We ran DFT (PBEsol) on orthorhombic HfZr2N2 [Immm] (remark: without LO-TO splitting) and found that its highest-frequency Γ mode without LO–TO splitting is 547 1/cm.

When CoNi4Au3 [Cmmm] is calculated with PET-OMat-S (machine-learned potential) (remark: without LO-TO splitting), the highest-frequency Γ mode without LO–TO splitting is 233 1/cm.

When monoclinic C12H20CoN2O12 [C2/m] (under 2 GPa pressure) is calculated with r2SCAN+rVV10 (remark: without LO-TO splitting), the highest-frequency Γ mode without LO–TO splitting is 3498 1/cm.

We ran PET-OMat-S+D3(BJ) (machine-learned potential) on gray As [R-3m] ((0001) plane strained biaxially by +2.4%, remaining dimensions unchanged) (remark: without LO-TO splitting) and found that its highest-frequency Γ mode without LO–TO splitting is 244 1/cm. When unstrained As (R-3m) is measured, the highest zone-centre phonon is 257 cm⁻¹ (A1g mode, crystalline As, Raman spectroscopy).

When orthorhombic Rh4Ni2Pd3 [Immm] is calculated with MACE-MPA-0 (machine-learned potential) (remark: without LO-TO splitting), the highest-frequency Γ mode without LO–TO splitting is 195 1/cm.

When rhombohedral PtNi2Ge4 [R-3m] is calculated with hybrid DFT (HSE06) (remark: without LO-TO splitting), the highest-frequency Γ mode without LO–TO splitting is 265 1/cm.

When tetragonal MnFe4Co2Ni [I4/mmm] is calculated with rVV10 (remark: without LO-TO splitting), the highest-frequency Γ mode without LO–TO splitting is 308 1/cm.

When orthorhombic Ti2Pt3 [Cmcm] is calculated with PET-OMat-S (machine-learned potential) (remark: without LO-TO splitting), the highest-frequency Γ mode without LO–TO splitting is 284 1/cm.

We ran BEEF-vdW on hexagonal InBN2 [P-6m2] (remark: doubtful: it relaxed to a cell whose proportions differ from the given one's by over 8%; without LO-TO splitting) and found that its highest-frequency Γ mode without LO–TO splitting is 870 1/cm.

We ran DFT (r2SCAN) on cubic double perovskite Ba2UZnO6 (+4.5% equibiaxial strain in (001)) (remark: without LO-TO splitting) and found that its highest-frequency Γ mode without LO–TO splitting is 737 1/cm. Experimentally, unstrained Ba2UZnO6 (Fm-3m) has a highest zone-centre phonon of 762 cm⁻¹ (powder, Raman).

When BaRu2SiP [I4mm] is calculated with DFT (PBEsol) (remark: without LO-TO splitting), the highest-frequency Γ mode without LO–TO splitting is 393 1/cm.

When rhombohedral Sc5AlGaN7 [R3m] is calculated with PET-OMat-S (machine-learned potential) (remark: without LO-TO splitting), the highest-frequency Γ mode without LO–TO splitting is 662 1/cm.

When tetragonal ZrHf2N [P4/nmm] is calculated with DFT (r2SCAN) (remark: without LO-TO splitting), the highest-frequency Γ mode without LO–TO splitting is 497 1/cm.

We ran PET-OMat-S (machine-learned potential) on hexagonal Cr2FeN [P6_3/mmc] (remark: without LO-TO splitting) and found that its highest-frequency Γ mode without LO–TO splitting is 627 1/cm.

When hexagonal ZrAgSn [P-62m] is calculated with PET-MAD-S 1.6 (machine-learned potential) (remark: without LO-TO splitting), the highest-frequency Γ mode without LO–TO splitting is 179 1/cm.

When Rb3SbSeTe3 [R3m] is calculated with PET-OMat-S (machine-learned potential) (remark: without LO-TO splitting), the highest-frequency Γ mode without LO–TO splitting is 229 1/cm.